{"compound": "tetragonal Ru₂Ge₃", "method": "OFR2", "volume [Å³/atom]": 15.1, "experiment": "volume = 14.76 Å³/atom (diffraction)"}
{"compound": "beta-magnesium silicide", "method": "r2SCANh", "Debye temperature [K]": 604, "experiment": "Debye temperature = 578 K (from elastic constants, from measured elastic constants)"}
{"compound": "zinc selenite", "space_group": "Pbca", "method": "RPBE", "remark": "it relaxed far from the starting structure", "volume [Å³/atom]": 17.7, "experiment": "volume = 13.40 Å³/atom (diffraction)"}
{"compound": "Zn2SiO4", "space_group": "R-3", "method": "HSE06", "lattice constant a [Å]": 14.000, "lattice constant c [Å]": 9.325, "experiment": "a = 13.949, c = 9.288 Å (diffraction)"}
{"compound": "mercury indium sulfide thiospinel", "method": "r2SCAN+rVV10, corrected for spin-orbit coupling", "theoretical band gap [eV]": 0.98, "experiment": "band gap = 2.0 eV (spinel, 300 K, direct, optical)"}
{"compound": "fluorite-type LuH2", "space_group": "Fm-3m", "method": "r2SCAN+D3", "longitudinal speed of sound [km/s]": 4.47, "transverse speed of sound [km/s]": 2.68, "Debye temperature [K]": 404, "experiment": "Debye temperature = 361 K"}
{"compound": "B2 RuGa", "method": "MACE-MPA-0 (a learned potential that was trained on PBE), at its own relaxed structure and not DFT's", "formation energy [eV/atom]": -0.30, "experiment": "formation enthalpy = -70.8 kJ/mol, or -0.367 eV per atom (give or take 0.024, by direct synthesis calorimetry)"}
{"compound": "PbCl2-type thorium(IV) sulfide", "space_group": "Pnma", "method": "B3LYP", "formation energy [eV/atom]": -2.28, "experiment": "formation enthalpy = -2.164 eV/atom (298 K)"}